Task: estimate the DFT (PBEsol) result for Zn7S4Se3 (space group R3m, No. 160).
Answer: atomic volume 20.5 Å³/atom

Q: What does DFT (PBEsol) give for ScAlPAs (space group Cc)?
A: The atomic volume is 23.8 Å³/atom.

Task: estimate the r2SCAN+rVV10 result for Ga3B2Sb5 (space group R3m, No. 160).
Answer: atomic volume 24.1 Å³/atom

Q: What does HSE06 hybrid DFT give for MoCr7 intermetallic (space group I4/mmm, No. 139) ((001) in-plane biaxial strain of +1%)?
A: The atomic volume is 11.9 Å³/atom.

Task: estimate the SevenNet-l3i5 (machine-learned potential) result for Zr2CO (space group P4mm).
Answer: atomic volume 13.0 Å³/atom

Task: estimate the Tersoff (force field) result for the zinc oxide ZnO (space group R3m, No. 160) (+3% uniaxial deformation along [0001]).
Answer: atomic volume 11.9 Å³/atom
Measurements on unstrained ZnO (P63mc) find a volume of 11.80 Å³/atom (diffraction).

Q: What does DFT-LDA give for In2Al5As4Bi3 (space group R3m, No. 160)?
A: The atomic volume is 27.2 Å³/atom.

Q: What does DFT (PBEsol) give for cubic perovskite CaSnO3 (space group Pm-3m, No. 221)?
A: The atomic volume is 13.0 Å³/atom.
Measurements on CaSnO3 (Pm-3m) find a volume of 10.97 Å³/atom (diffraction).

Task: estimate the DFT (PBEsol) result for the lanthanum yttrium molybdenum nitride LaYMo2N6 (space group Pm, No. 6) (-1.2% uniaxial deformation along [001]).
Answer: atomic volume 15.8 Å³/atom

Task: estimate the DFT (PBEsol) result for Te2SeSO8 (space group Cm, No. 8).
Answer: atomic volume 15.2 Å³/atom

Task: estimate the DFT (PBEsol) result for the tin lead silicide Sn2Pb3Si3 (space group Cmm2, No. 35).
Answer: atomic volume 30.6 Å³/atom

Task: estimate the MACE-MPA-0 (machine-learned potential) result for the magnesium oxide MgO (space group R3m, No. 160).
Answer: atomic volume 12.1 Å³/atom
As measured, MgO (Fm-3m) has a volume of 9.34 Å³/atom (diffraction).